DFT results

We ran r²SCAN on BaSr2Sc2O6 [I4/mmm] and found that its orientationally averaged effective hole mass (harmonic average) is 1.367 m₀.
We ran r2SCAN+rVV10 on WO3 [P21/m] (remark: doubtful) and found that its orientationally averaged effective hole mass (harmonic average) is 1.734 m₀.
We ran LDA on AlB7Sb8 [Imm2] and found that its orientationally averaged effective hole mass (harmonic average) is 0.251 m₀.
We ran mBJ on TlBO3 [R-3c] and found that its orientationally averaged effective hole mass (harmonic average) is 1.528 m₀.
When a two-dimensional crystal of SnKFBr2 [P21/m] (layer count 1) is calculated with LDA, the orientationally averaged effective hole mass (harmonic average) is 1.104 m₀.
We ran HSE06 on PdSeO3 [C2/m] (remark: doubtful: differences from other cells or methods may come from unequal k-meshes, smearings or other settings) and found that its orientationally averaged effective hole mass (harmonic average) is 2.569 m₀.
When Mo3W2S2Se8 [Cm] is calculated with HSE06+D3(BJ), the orientationally averaged effective hole mass (harmonic average) is 0.774 m₀.
We ran r²SCAN on PbGaF5 [C2/c] (remark: doubtful: it relaxed to a cell whose proportions differ from the given one's by over 8%) and found that its orientationally averaged effective hole mass (harmonic average) is 3.511 m₀.
We ran rev-vdW-DF2 on a two-dimensional crystal of 2H-WS2 [P63/mmc] (layer count 2) and found that its orientationally averaged effective hole mass (harmonic average) is 1.015 m₀.
We ran MGGAC on Sc2SiO5 [I41/amd] and found that its orientationally averaged effective hole mass (harmonic average) is 1.769 m₀.
We ran r²SCAN on Ag2KCs3SbAs [Pm] and found that its orientationally averaged effective hole mass (harmonic average) is 1.772 m₀, its Voigt–Reuss–Hill shear modulus is 6.71 GPa, its isotropic Young's modulus in the Voigt–Reuss–Hill (VRH) scheme is 17.83 GPa, its alloy formation enthalpy from the Pm parent compounds Cs3KAg2Sb2 and Cs3KAg2As2 is -4.312 meV per atom, its ν (Hill average) is 0.329 and its longitudinal acoustic velocity (polycrystalline average) is 2.379 km s⁻¹.
We ran r2SCAN-L on KHI2 [I4/mcm] and found that its orientationally averaged effective hole mass (harmonic average) is 0.840 m₀.
When Cs2TeO4 [I4/mmm] is calculated with GGA-PBEsol (remark: doubtful), the orientationally averaged effective hole mass (harmonic average) is 1.615 m₀.
We ran r2SCAN+D3(BJ)-ATM on a two-dimensional crystal of Sn4HfS9Se [Cm] (layer count 2) and found that its orientationally averaged effective hole mass (harmonic average) is 0.315 m₀.
When Hf3Zr2S6Se4 [Cm] is calculated with rev-vdW-DF2, the orientationally averaged effective hole mass (harmonic average) is 0.611 m₀.
When In2Al3Y3N8 [P2/m] is calculated with mBEEF, the orientationally averaged effective hole mass (harmonic average) is 0.693 m₀.
When a sheet of BiSbSe3 is calculated with r²SCAN (remark: doubtful), the orientationally averaged effective hole mass (harmonic average) is 0.891 m₀.
We ran LDA on AuCuRb2Br6 [I4/mmm] and found that its orientationally averaged effective hole mass (harmonic average) is 0.381 m₀.
When a two-dimensional crystal of AlCl3 [R-3] (layer count 3) is calculated with r2SCAN+rVV10 (remark: doubtful), the orientationally averaged effective hole mass (harmonic average) is 2.039 m₀.
We ran HSE06+D3 on As2OS2 [C2/m] (remark: doubtful) and found that its orientationally averaged effective hole mass (harmonic average) is 1.002 m₀.
We ran GGA-PBEsol on CdNaCsO2 [C2/c] and found that its orientationally averaged effective hole mass (harmonic average) is 1.379 m₀, its Voigt–Reuss–Hill shear modulus is 11.73 GPa, its isotropic Young's modulus in the Voigt–Reuss–Hill (VRH) scheme is 32.63 GPa, its maximum zone-centre phonon frequency ω_max of the modelled cell is 458.6 cm^-1, its ν (Hill average) is 0.391 and its longitudinal acoustic velocity (polycrystalline average) is 3.519 km s⁻¹.
When wurtzite ZnS [P63mc] is calculated with GGA-PBEsol, the orientationally averaged effective hole mass (harmonic average) is 0.438 m₀. Experiment gives it a hole mass of 0.49 m_e (in the basal plane, top).
When a two-dimensional crystal of Zr2HfS3Se3 [R3] (layer count 1) is calculated with rVV10, the orientationally averaged effective hole mass (harmonic average) is 0.213 m₀.
When Sn2SeSC2N2F2 [Pmn21] is calculated with r2SCAN+rVV10 (remark: doubtful), the orientationally averaged effective hole mass (harmonic average) is 1.115 m₀.